According to PET-MAD, harmonic, on a structure that the potential relaxed and DFT didn't, MgWH4 (No. 141) (element: H) has a minimum optical mode frequency at Γ from a machine-learning force field (MLFF, imaginary modes negative) of 129 cm^-1, a maximum phonon frequency at Γ from a machine-learned interatomic potential (no NAC) of 1631 cm^-1, a lowest vibrational wavenumber among modes that double the unit cell (machine-learned force field, negative when imaginary) of 71 cm^-1, a frequency of the most unstable phonon mode with a machine-learned interatomic potential (negative, or 0 if all modes are stable) of 0 cm^-1, a maximum phonon frequency (machine-learning potential) of 1631 cm^-1 and a first moment of the normalised phonon DOS from a machine-learned potential of 865 cm^-1.
At the PET-OMAD, anharmonic (SCPH) (on a structure that the potential relaxed and DFT didn't) level, BaSn4Te5 (I4/m) (temperature: 300) shows a minimum static SCPH frequency in the supercell at 300 K with a machine-learning interatomic potential of 16 cm^-1, a static ω of the softest cell-doubling phonon (T = 300 K, SCPH, ML potential) of 20 cm^-1, a lowest static optical phonon frequency at Γ, if that mode is polar (SCPH, ML potential, 300 K) of 20 cm^-1, an anharmonicity metric σ<sub>A</sub> (MLFF-based SCPH, T = 300 K) of 0.37, a vibrational free energy F<sub>vib</sub> at T = 300 K (SCPH, ML potential) of -84.6 meV per atom and a dynamical stabilization temperature (SCPH, machine-learned potential) of 100 K.
According to r2SCAN+rVV10, for the best-conducting or the mean polarisation, Na<sub>2</sub>Sr<sub>2</sub>N (P-3m1) (wavelength: 633, thickness: 10) has an energy of the first plasmon for the polarisation of highest conductivity or averaged over polarisations of 2.48 eV and a photon energy at which the interband ε<sub>2</sub> reaches 1 for the best-conducting or the mean polarization of 1.46 eV.
At the r2SCAN+rVV10, from the elastic constants level, NaAuSe (Pnma) shows a longitudinal sound velocity v<sub>l</sub> (polycrystalline average) of 2.18 km s⁻¹, a shear-wave speed in the polycrystal of 1.08 km s⁻¹ and a Debye characteristic temperature from elastic data of 122 K.
In experiments on Mg2Hg (Pnma), the volume is 21.05 Å³/atom (diffraction). According to r²SCAN, Mg<sub>2</sub>Hg (P-62m) has a mean atomic volume of 21.1 Å3/atom.
At the r²SCAN level, YIr<sub>3</sub>Ga<sub>2</sub> (P6/mmm) shows a mean atomic volume of 17.0 Å3/atom.
At the DD-r2SCANH level, LiCa<sub>4</sub>B<sub>3</sub>N<sub>6</sub> (Im-3m) shows an E<sub>g</sub>^dir − E<sub>g</sub> (DD-r2SCANH) of 0.85 eV.
According to a calculation of effective masses (r2SCAN on HSE06's structure, without spin-orbit coupling), La<sub>3</sub>MgO<sub>4</sub>N (P4/mmm) has an effective hole mass m<sub>h</sub>* along the direction of smallest mass of 0.60 m0, a highest hole effective mass in any crystal direction of 6.08 m0, an energy separation to the next band at the valence band maximum of 0.00 eV, a minimum interband spacing to the next-higher band over near-edge electron states of 1.09 eV, a smallest separation ΔE<sub>min</sub> to the next band for near-edge hole states of 0.00 eV and a larger of mean m<sub>e</sub>* and mean m<sub>h</sub>* at the r²SCAN level of 0.85 m0.